First-principles data

monoclinic barium bismuth oxide BaBi2O4 (C2/m) / DFT-LDA / calculated band gap 2.51 eV
(10-10) hexagonal intermetallic Sc3Pt2Sn3 surface (P-62m), 19.3-Å-thick slab / HISS / work function 3.97 eV
monoclinic Mg3Pb5S7Se (Cm) / r²SCAN / calculated widest gap near the Fermi level 0.294 eV / calculated gap between filled and empty levels 0.294 eV
monoclinic intermetallic Pd4PtAg3 (Pm) / r²SCAN / volume 15.7 Å³/atom
(11-20) rhombohedral gold cobalt oxide AuCoO2 surface (R-3m), 10.0-Å-thick slab / GGA-PBEsol / net moment 0.16 μB/atom
body-centered cubic Au / MACE-MPA-0 (machine-learned potential) / volume 18.2 Å³/atom; vs measured: Au (Fm-3m): volume 16.88 Å³/atom (293 K, diffraction)
tetragonal intermetallic SrMg2Rh2 (I4/mmm), Al_{Mg}, sublattice concentration 1/10 / r2SCAN+rVV10 / density of states within about 0.4 eV of the Fermi level 0.377 states/eV per atom
(001) tetragonal CsO4Br surface (I41/amd), 14.8-Å-thick slab / HSE12s / electron affinity 2.66 eV
(11-20) trigonal calcium tin telluride Ca2SnTe3 surface (P-3m1), 11.1-Å-thick slab / GGA-PBEsol / electron affinity 3.31 eV
triclinic intermetallic Mg13Ag2 (P-1), Cu_{Ag}, sublattice concentration 1/6 / DFT-LDA / density of states within about 0.4 eV of the Fermi level 0.359 states/eV per atom
(100) tetragonal rubidium sodium tantalum selenide RbNa2TaSe4 surface (I-42m), 3.8-Å-thick slab / r²SCAN / surface energy 0.26 J/m2
Au5Zn2Al2 (C2/m), (001) surface, 10.4 Å film / HSE / calculated band gap 0.00 eV
tetragonal intermetallic CaGa3Al (I4mm), Zn_{Al}, sublattice concentration 1/9 / optB88-vdW (remark: doubtful) / density of states within about 0.4 eV of the Fermi level 0.257 states/eV per atom
monoclinic yttrium scandium selenide YScSe2 (Cm) / MS0 / volume 22.4 Å³/atom
(100) orthorhombic ordered Si0.5Sn0.5 surface (Pnnm), H-terminated 12.0 Å slab / r²SCAN / surface energy relative to the bulk and H2 molecules 0.541 J/m²
tetragonal intermetallic Ti4RuNi3 (P4/mmm), Mo_{Ru}, sublattice concentration 1/4 / HSE / substitution energy 1.19 eV
tetragonal Cu2SiSe4 (I-42m) / HISS / density of states within about 0.4 eV of the Fermi level 0.586 states/eV per atom
(110) tetragonal tantalum nitride TaN surface (I41md), 9.2-Å-thick slab / HSE / calculated band gap 0.79 eV; vs measured: bulk TaN (ε, hexagonal, P-62m): band gap 0 eV (a metal, no gap)
Ti5CrRh4 (P4/mmm), (101) surface, 11.7 Å film / GGA-PBEsol / net moment 0.07 μB/atom
cubic intermetallic RhNiCuZn (F-43m) / HSEsol / density of states within about 0.4 eV of the Fermi level 0.610 states/eV per atom
monoclinic ordered HfS1.5Te0.5 (Pm) / HISS+SOC / calculated band gap 0.58 eV
triclinic CuCo2As2O8 (P-1) / r2SCAN+rVV10 / volume 11.7 Å³/atom
Nb2MoRu (P4/mmm) / HSEsol / density of states within about 0.4 eV of the Fermi level 0.318 states/eV per atom
orthorhombic magnesium tin oxide MgSn7O8 (Amm2), 2D sheet, thickness 1 layer / sX-LDA (remark: doubtful) / electron affinity 2.48 eV
trigonal intermetallic HfCuZn (P31m), In_{Zn}, sublattice concentration 1/9 / DFT-LDA (remark: doubtful: it includes the strain energy of another functional's geometry) / substitution energy 0.09 eV
trigonal Ga4Al2P3Sb3 (P3m1), Si_{Ga} (site 2 of 4), sublattice concentration 1/12 / r2SCAN+SOC (remark: doubtful) / substitution energy 1.24 eV
V4O9Br (P1), far pair / r2SCANh / calculated widest gap near the Fermi level 1.568 eV / calculated gap between filled and empty levels 0.355 eV / net spin moment of the cell 2 μB / largest spin moment on one atom 0.568 μB
tetragonal intermetallic Ir3Ga2Al (P4/mmm) / PET-MAD-S 1.6 (machine-learned potential) / elastic constant C44 100.2 GPa / Poisson's ratio (Hill average) 0.318 / longitudinal speed of sound in a polycrystal 4.613 km/s / transverse speed of sound in a polycrystal 2.385 km/s / elastic Debye temperature 332.1 K
Hf3PtCu2Zn3 (P-62m), (10-10) surface, 11.8 Å film / GGA-PBEsol / surface energy 2.28 J/m2
tetragonal intermetallic Ti6MoCu (I4/mmm), V_{Mo}^{×}, 32-atom cell, μi = μi(pure element) / DFT-LDA (remark: doubtful: it includes the strain energy of another functional's geometry) / defect formation energy 1.72 eV
ordered HfSe1.2Te0.8, Bi_{Te} (site 3 of 4) in a sheet, sublattice concentration 1/8 / HSE (remark: doubtful) / work function 5.35 eV
rhombohedral La3SO3 (R-3), V_{S}^{×}, 28 atoms per supercell / DSH / calculated widest gap near the Fermi level 2.808 eV / calculated gap between filled and empty levels 0.946 eV